{"compound": "Hf3C2N", "space_group": "P-3m1", "method": "r2SCAN-L", "mean atomic volume [Å3/atom]": 12.2}
{"compound": "Sn4S5Te3", "space_group": "P3m1", "method": "BEEF-vdW", "remark": "doubtful: it relaxed to a cell whose proportions differ from the given one's by over 8%", "D(E) averaged from about 0.4 eV below to about 0.4 eV above EF [states/eV per atom]": 0.340}
{"compound": "SbInS3", "space_group": "R3c", "method": "HSE06", "mean atomic volume [Å3/atom]": 25.6}
{"compound": "La4AuGa", "space_group": "P4/mmm", "method": "LDA+SOC", "calculated band gap Eg [eV]": 0.00}
{"compound": "RbCdInI6", "space_group": "P312", "method": "r2SCAN+D3(BJ)-ATM", "frequency of the lowest Γ-point optical mode (negative values denote imaginary frequencies) [1/cm]": 27.70, "direction-averaged optical dielectric constant": 3.816, "mean long-wavelength refractive index": 1.954}
{"compound": "Sr2TeBrCl", "space_group": "P3m1", "method": "LDA", "remark": "doubtful: it includes the strain energy of another functional's geometry", "excess enthalpy over a mechanical mixture of P-3m1 Sr2TeBr2 and P-3m1 Sr2TeCl2 [meV atom⁻¹]": 6.775}
{"compound": "Zr3SeS", "space_group": "Cmcm", "method": "PBEsol", "remark": "without LO-TO splitting", "highest phonon wavenumber at q = 0 (without LO–TO splitting) [1/cm]": 293}
{"compound": "SrPtPdGa2", "space_group": "I-4m2", "method": "HSE06", "calculated band gap Eg [eV]": 0.00}
{"compound": "La2NiCuC", "space_group": "P4/mmm", "method": "HISS", "remark": "without LO-TO splitting", "highest phonon wavenumber at q = 0 (without LO–TO splitting) [1/cm]": 747}
{"compound": "Ba2MnTeO6", "space_group": "Fm-3m", "system": "(001)-plane biaxial strain: +1.5%, cell clamped out of plane", "method": "PBEsol", "remark": "not the ground state", "frequency of the lowest Γ-point optical mode (negative values denote imaginary frequencies) [1/cm]": 91.49}
{"compound": "Sr2Pd2Ag", "space_group": "Immm", "system": "applied [010]–[100] shear of +0.75%", "method": "r²SCAN", "remark": "without LO-TO splitting", "highest phonon wavenumber at q = 0 (without LO–TO splitting) [1/cm]": 158}
{"compound": "Sr2AuN", "space_group": "R-3m", "method": "PET-MAD-S 1.6 (machine-learned potential)", "single-crystal elastic constant C11 [GPa]": 69.50, "single-crystal elastic constant C12 [GPa]": 31.55, "single-crystal elastic constant C13 [GPa]": 29.04, "single-crystal elastic constant C33 [GPa]": 84.23, "single-crystal elastic constant C44 [GPa]": 16.67}
{"compound": "Hf2NbSe6", "space_group": "R-3", "method": "OFR2", "D(E) averaged from about 0.4 eV below to about 0.4 eV above EF [states/eV per atom]": 0.474}
{"compound": "Ru2ZrN", "space_group": "Cmmm", "method": "HSE06", "remark": "doubtful", "mean carrier speed at the Fermi energy [10⁵ m/s]": 4.091}
{"compound": "SrZn2P2", "space_group": "P-3m1", "system": "external pressure of 3 GPa", "method": "vdW-DF-C09", "mean atomic volume [Å3/atom]": 19.5}
{"compound": "MgWO4", "space_group": "P2_1/c", "experimental value": "MgWO4 (wolframite, P2/c): bulk modulus = 160 GPa (powder, high-pressure x-ray diffraction)", "method": "PBEsol", "bulk modulus [GPa]": 16}
{"compound": "ZnCd5S4Se2", "space_group": "Cm", "method": "PBEsol", "E_f [eV per atom]": -0.63}
{"compound": "YNb3Al8", "space_group": "R3m", "method": "HSE06", "D(E) averaged from about 0.4 eV below to about 0.4 eV above EF [states/eV per atom]": 0.361}
{"compound": "Rb4SeTe", "space_group": "R-3m", "method": "PBEsol", "frequency of the lowest Γ-point optical mode (negative values denote imaginary frequencies) [1/cm]": 35.69, "direction-averaged optical dielectric constant": 3.479, "mean long-wavelength refractive index": 1.865, "extraordinary minus ordinary refractive index": 0.001}
{"compound": "ScWN3", "space_group": "P2_1/m", "method": "LDA", "electron band mass [m_0]": 0.44}
{"compound": "Fe3Ge", "space_group": "Fm-3m", "system": "(110)-plane biaxial strain: +3%, cell clamped out of plane", "method": "r²SCAN", "remark": "without LO-TO splitting", "highest phonon wavenumber at q = 0 (without LO–TO splitting) [1/cm]": 270}
{"compound": "Fr2AsOCl5", "space_group": "I4mm", "method": "PBEsol", "bulk modulus [GPa]": 11}
{"compound": "AcAg2BS4", "space_group": "I222", "system": "uniaxial strain ∥ [100]: -3.6%, transverse dimensions constant", "method": "PBEsol", "calculated band gap Eg [eV]": 0.39}
{"compound": "AlNbO4", "space_group": "F-43m", "method": "EV93", "remark": "doubtful", "direction-averaged hole mass mh (harmonic mean) [m_0]": 2.385}